When K₄Pt₂C₄H (space group Cm) is calculated with r2SCAN+rVV10 (remark: the magnetic order is undecided), the site magnetic moment (max.) is 0.08 Bohr magnetons, the Js is 0.04 T and the spin polarization ratio at the Fermi energy (absolute value) is 12 %.
When MnNb3S6 (space group P6322) is calculated with r2SCAN meta-GGA, the site magnetic moment (max.) is 4.13 Bohr magnetons, the Js is 0.27 T, the spin polarization ratio at the Fermi energy (absolute value) is 54 % and the energy of the lowest non-ferromagnetic order relative to the ferromagnetic state is 13 meV per magnetic atom.
When In₂CrTe₄ (space group P3̄m1) is calculated with optB86b-vdW (remark: the magnetic order is undecided), the site magnetic moment (max.) is 3.49 Bohr magnetons, the Js is 0.19 T, the spin polarization ratio at the Fermi energy (absolute value) is 51 % and the energy of the lowest non-ferromagnetic order relative to the ferromagnetic state is -2 meV per magnetic atom.
When ZrMnPt₆ (space group P4/mmm) is calculated with r2SCAN meta-GGA (remark: the magnetic order is undecided), the site magnetic moment (max.) is 4.20 Bohr magnetons, the Js is 0.46 T, the spin polarization ratio at the Fermi energy (absolute value) is 2 % and the energy of the lowest non-ferromagnetic order relative to the ferromagnetic state is 5 meV per magnetic atom.
When BiMn₂O₆ (space group P3̄1m) is calculated with r2SCAN+rVV10, the site magnetic moment (max.) is 2.37 Bohr magnetons, the Js is 0.62 T, the spin polarization ratio at the Fermi energy (absolute value) is 26 % and the energy of the lowest non-ferromagnetic order relative to the ferromagnetic state is 4 meV per magnetic atom.
When momoiite (Mn₃V₂Si₃O₁₂) is calculated with r2SCAN+U (remark: the magnetic order is undecided), the site magnetic moment (max.) is 4.40 Bohr magnetons, the Js is 1.07 T and the energy of the lowest non-ferromagnetic order relative to the ferromagnetic state is 0.0 meV per magnetic atom.
When Sc₂Mg₄Co (space group I4/mmm) is calculated with r2SCAN meta-GGA, the site magnetic moment (max.) is 1.50 Bohr magnetons, the Js is 0.00 T, the spin polarization ratio at the Fermi energy (absolute value) is 0.00 % and the energy of the lowest non-ferromagnetic order relative to the ferromagnetic state is -6 meV per magnetic atom.
We ran r2SCAN meta-GGA on Nd₂Fe₄Ir₁₃ (space group R3m) (remark: 4f moments left out) and found that its site magnetic moment (max.) is 3.40 Bohr magnetons, its Js is 0.00 T, its spin polarization ratio at the Fermi energy (absolute value) is 0.00 % and its energy of the lowest non-ferromagnetic order relative to the ferromagnetic state is -41 meV per magnetic atom.
We ran r2SCAN meta-GGA on Sc₃FeC₄ (space group Immm) and found that its site magnetic moment (max.) is 2.13 Bohr magnetons, its Js is 0.00 T, its spin polarization ratio at the Fermi energy (absolute value) is 0.00 % and its energy of the lowest non-ferromagnetic order relative to the ferromagnetic state is -23 meV per magnetic atom.
We ran r2SCAN meta-GGA on Sr2NiTeO6 (space group P-1) and found that its site magnetic moment (max.) is 1.65 Bohr magnetons, its Js is 0.00 T and its energy of the lowest non-ferromagnetic order relative to the ferromagnetic state is -32 meV per magnetic atom.
We ran r2SCAN meta-GGA on TaMn₂Pt₉ (space group P4/mmm) and found that its site magnetic moment (max.) is 4.15 Bohr magnetons, its Js is 0.63 T, its spin polarization ratio at the Fermi energy (absolute value) is 21 % and its energy of the lowest non-ferromagnetic order relative to the ferromagnetic state is 5 meV per magnetic atom.
We ran r2SCAN meta-GGA on CeB2C (space group R-3m) and found that its site magnetic moment (max.) is 0.61 Bohr magnetons, its Js is 0.00 T, its spin polarization ratio at the Fermi energy (absolute value) is 0.00 % and its energy of the lowest non-ferromagnetic order relative to the ferromagnetic state is -10 meV per magnetic atom.
We ran r2SCAN+rVV10 on Na₄FeO₄ (space group P1̄) and found that its site magnetic moment (max.) is 2.83 Bohr magnetons, its Js is 0.00 T and its energy of the lowest non-ferromagnetic order relative to the ferromagnetic state is -8 meV per magnetic atom. Experiment gives Na4FeO4 (P-1) an ordered moment of 3.36 μB (for Fe, 2 K, neutron powder diffraction).
We ran r2SCAN meta-GGA on La₃NbSi₆O₁₈ (space group P1) and found that its site magnetic moment (max.) is 0.95 Bohr magnetons and its Js is 0.06 T.
We ran r2SCAN meta-GGA on Li₂Mn₄N₃ (space group P2₁/c) and found that its site magnetic moment (max.) is 3.11 Bohr magnetons, its Js is 0.00 T, its spin polarization ratio at the Fermi energy (absolute value) is 0.00 % and its energy of the lowest non-ferromagnetic order relative to the ferromagnetic state is -298 meV per magnetic atom.
We ran r2SCAN meta-GGA on Sr₅In₃ (space group I4/mcm) (remark: the magnetic order is undecided) and found that its site magnetic moment (max.) is 0.15 Bohr magnetons, its Js is 0.01 T and its spin polarization ratio at the Fermi energy (absolute value) is 24 %.